Calculated properties

We ran r2SCAN meta-GGA on Li2NiFeO4 (lithium nickel iron oxide) (#2) and found that its magnetic moment is 0.00 μB per atom.
When ErTi2Ga4 intermetallic (#139) is calculated with DFT (PBE) (remark: 4f moments left out), the magnetic moment is 0.00 μB per atom. Experimentally, ErTi2Ga4 (I4/mmm) has a saturation moment per atom of 1.286 μB (magnetisation).
We ran r2SCAN meta-GGA on cubic perovskite barium germanate (#221) and found that its magnetic moment is 0.00 μB per atom.
When RbCuBr2 (rubidium copper bromide) (#140) is calculated with r²SCAN+rVV10, the magnetic moment is 0.00 μB per atom.
We ran r2SCAN meta-GGA on ScAl2 (P6/mmm) and found that its magnetic moment is 0.00 μB per atom.
When KGaO2 (Ima2) is calculated with r2SCAN meta-GGA, the magnetic moment is 0.00 μB per atom.
When CrSi2P2Cl2 (#8) is calculated with r2SCAN meta-GGA, the magnetic moment is 0.00 μB per atom.
When Fe2CoGa (P4/mmm) is calculated with r2SCAN meta-GGA, the magnetic moment is 0.00 μB per atom. Measurements on Fe2CoGa (L2_1, Fm-3m) find a saturation moment per atom of 1.27 μB.
When SrHgO2 (strontium mercury oxide) (#166) is calculated with r²SCAN+U, the magnetic moment is 0.00 μB per atom.
We ran r²SCAN+U+rVV10 on TlCoCl3 (thallium cobalt trichloride) (#221) and found that its magnetic moment is 0.00 μB per atom.
When Fe(SO4)F (iron fluorosulfate) (#15) is calculated with r²SCAN+U, the magnetic moment is 0.00 μB per atom.
When Sr3BiMnF5 (strontium bismuth manganese fluoride) (#129) is calculated with r2SCAN meta-GGA, the magnetic moment is 0.00 μB per atom.